First-principles data

compound  symmetry  system  functional  remark  result  lab value
InGa2N2As  Imm2  +0.75% biaxial strain in the (001) plane  r2SCAN meta-GGA  -  volume 16.0 Å³/atom  -
Si3CO8  C2  -  TM  -  mean electron mass 0.49 m_e  -
ordered PtSe0.5S0.5  Fmmm  -2.25% strain along the [100] axis, no transverse cell relaxation  r2SCAN meta-GGA  -  lowest optical phonon at the zone centre (negative if imaginary) 74.64 cm⁻¹  -
Au4CaPd6Y  Immm  -  MACE-MPA-0 (machine-learned potential)  -  shear modulus (Hill average) 42.94 GPa; Young's modulus (Hill average) 114.1 GPa; highest zone-centre vibration of the computed cell 229.6 cm⁻¹; Poisson's ratio (Hill average) 0.329; longitudinal speed of sound in a polycrystal 3.887 km/s; transverse speed of sound in a polycrystal 1.965 km/s  -
ordered Mg0.25Zn0.75Se  Pm  -  WC  -  mean electron mass 0.11 m_e  -
MoTi5  P-1  -  r2SCAN meta-GGA  without LO-TO splitting  top optical phonon 250 cm-1  -
AuCsTe2Zn  Cmme  -  optB88-vdW  -  theoretical smallest direct gap 1.934 eV  -
CdHg2STe2  C222  -  PET-OMAD-S (machine-learned potential)  -  energy of formation -0.14 eV/atom  -
LiPd2Y6Zn3  I4mm  in the Y6Pd2LiAg3 lattice  DFT (PBEsol)  without LO-TO splitting  top optical phonon 331 cm-1  -
ordered Ba0.5Ca0.5AuZn  P-3m1  -  r2SCAN+SOC  -  energy of formation -0.64 eV/atom  -
PdPtYZr  F-43m  -  MACE-MPA-0 (machine-learned potential)  -  volume 20.1 Å³/atom  -
TlSe-type thallium indium ditelluride  -  -  r2SCAN meta-GGA  -  volume 34.1 Å³/atom  volume = 32.28 Å³/atom (diffraction)
ordered In0.4Al0.6P  I-4m2  -  DFT (PBEsol)  -  static permittivity 11.7  -
Ag3CuIn2  Pm  -  r2SCAN+SOC  -  energy of formation -0.01 eV/atom  -
AgAuSn4  P4/mmm  -  HSE06 hybrid DFT  -  lowest optical phonon at the zone centre (negative if imaginary) 30.95 cm⁻¹  -
CuGaMgPt  F-43m  -  SG4  -  density of states within about 0.2 eV of the Fermi level 0.300 states/eV per atom; mean Fermi velocity 10.62 10⁵ m/s  -
ordered BeS0.5Te0.5  I-42d  under biaxial strain of +1.2% in the (001) plane  PET-OMat-S (machine-learned potential)  -  energy relative to the unstrained cell 1.940 meV/atom; mean in-plane stress, positive in tension 1.413 GPa  -
AgPd2Zn  Fm-3m  at 8 GPa  MS2  -  density of states within about 0.2 eV of the Fermi level 0.168 states/eV per atom; mean Fermi velocity 10.32 10⁵ m/s  -
CuAlSe2  R3m  -  rVV10  -  volume 22.9 Å³/atom  CuAlSe2 (I-42d): volume = 21.54 Å³/atom (diffraction)
kotulskite (palladium monotelluride)  -  uniaxial [1-100] strain of -1.2%  HSE06 hybrid DFT  -  volume 21.3 Å³/atom  unstrained PdTe (P63/mmc): volume = 21.17 Å³/atom (diffraction)
ordered Sn0.125Ge0.125Si0.75  Pmm2  at 3 GPa  HSE06 hybrid DFT  -  theoretical smallest direct gap 0.795 eV  -
hcp elemental silver  P63/mmc  under biaxial strain of +2% in the (11-20) plane  GFN1-xTB (tight binding)  -  lowest optical phonon at the zone centre (negative if imaginary) 53.09 cm⁻¹  -
ordered Hf0.5Ti0.5C  Pmmn  -  DFT (PBEsol)  -  density of states within about 0.2 eV of the Fermi level 0.149 states/eV per atom; shear modulus (Hill average) 181.1 GPa; Young's modulus (Hill average) 438.8 GPa; Poisson's ratio (Hill average) 0.212; longitudinal speed of sound in a polycrystal 7.273 km/s; transverse speed of sound in a polycrystal 4.398 km/s  -
silicon carbide  P3m1  -  HSE06 hybrid DFT  -  theoretical band gap 2.63 eV  SiC (4H polytype, P63mc): band gap = 3.26 eV